Simulation summary

In3Al2Sb3As2 in R3m | DFT (PBEsol) | average volume per atom 29.8 Å³ per atom
Ga4P3Bi in #215 | PBEsol+D3(BJ) | average volume per atom 22.4 Å³ per atom
Al3PAs2 in #119, -1% biaxial strain in the (001) plane | DFT (PBEsol) | average volume per atom 21.8 Å³ per atom
SrPt2ZnAl in I-4m2 | MS0 | average volume per atom 19.6 Å³ per atom
wurtzite InAs in P63mc, +1.6% uniaxial strain along [0001] | LAK | average volume per atom 30.3 Å³ per atom; vs measured: unstrained InAs (F-43m): volume = 27.79 Å³/atom (diffraction)
WRh4 in #139 | DFT-LDA | average volume per atom 13.7 Å³ per atom
LiSnAs in #166, -1% biaxial strain in the (10-10) plane | DFT (PBEsol) | average volume per atom 21.4 Å³ per atom
Sn2W2S3Se5 in #6 | rVV10 | average volume per atom 23.5 Å³ per atom
Sr2Mg2PdPtSi4 in #21, +2.25% biaxial strain in the (100) plane | r2SCAN meta-GGA | average volume per atom 20.2 Å³ per atom
ordered Ba0.5Ca0.5F in #12 | DFT (PBEsol) | average volume per atom 25.5 Å³ per atom
yttrium oxytelluride in #139, +1.6% uniaxial strain along [100] | r2SCAN meta-GGA | average volume per atom 19.4 Å³ per atom
Zr3C2 in P-3m1, +1.5% biaxial strain in the (11-20) plane | r2SCAN meta-GGA | average volume per atom 16.1 Å³ per atom
Al2Ga2SbAs3 in Pmm2, +0.75% biaxial strain in the (001) plane | r2SCAN meta-GGA | average volume per atom 24.5 Å³ per atom
ordered Cd0.5Hg0.5S in #122, +0.5% biaxial strain in the (100) plane | SevenNet-0+D3(BJ) (machine-learned potential) | average volume per atom 25.8 Å³ per atom
GaGeSbSe4 in #160 | r²SCAN+rVV10 | average volume per atom 24.2 Å³ per atom
SrAlInSnO6 in #146 | r2SCAN meta-GGA | average volume per atom 12.2 Å³ per atom